{"formula": "FeAu2In", "sg": "Pmmm", "xc": "BEEF-vdW", "computed VBM–CBM gap [eV]": 0.00}
{"formula": "TlSbF6 (thallium(I) hexafluoroantimonate)", "sg": "R-3, #148", "case": "in the unit cell of TlUF6", "xc": "PBEsol+SOC", "computed VBM–CBM gap [eV]": 4.30}
{"formula": "N (elemental nitrogen)", "sg": "P-1, #2", "case": "under an applied pressure of 3 GPa", "xc": "rev-vdW-DF2", "computed VBM–CBM gap [eV]": 6.11, "expt.": "N2 (Pa-3): optical gap 8.5 eV (film, 6 K, VUV absorption)"}
{"formula": "NbC", "sg": "F-43m", "xc": "PBEsol", "computed VBM–CBM gap [eV]": 0.00, "expt.": "NbC (Fm-3m): band gap 0 eV (a metal, no gap)"}
{"formula": "YGaSiGe", "sg": "P4/mmm", "xc": "HISS+SOC", "computed VBM–CBM gap [eV]": 0.00}
{"formula": "In1 Sc1 Te2", "sg": "R-3m, #166", "xc": "HSE06", "computed VBM–CBM gap [eV]": 0.00}
{"formula": "Po1 S1 Zr1", "sg": "Pnma, #62", "case": "+3% uniaxial deformation along [100], cell otherwise fixed", "xc": "vdW-DF2", "computed VBM–CBM gap [eV]": 0.00}
{"formula": "Ga2 Se5 Sr2", "sg": "Ima2, #46", "xc": "HSE06", "computed VBM–CBM gap [eV]": 0.89}
{"formula": "Bi2 Ca1 O8 Sn1", "sg": "Cmmm, #65", "xc": "HSE06", "computed VBM–CBM gap [eV]": 0.93}
{"formula": "SbSe", "sg": "Imm2", "case": "-3% biaxial strain in the (010) plane", "xc": "rev-vdW-DF2", "computed VBM–CBM gap [eV]": 0.00}
{"formula": "perovskite cadmium metatitanate", "sg": "Pnma, #62", "case": "uniaxially strained by -0.8% along [001]", "xc": "M08-SO", "computed VBM–CBM gap [eV]": 7.08, "expt.": "unstrained CdTiO3 (Pnma): band gap 2.8 eV (powder, diffuse reflectance)"}
{"formula": "S (elemental sulfur)", "sg": "R-3, #148", "case": "under an applied pressure of 1.5 GPa", "xc": "LC-ωPBE", "computed VBM–CBM gap [eV]": 8.47, "expt.": "S (Fddd) at ambient pressure: band gap 2.5 eV"}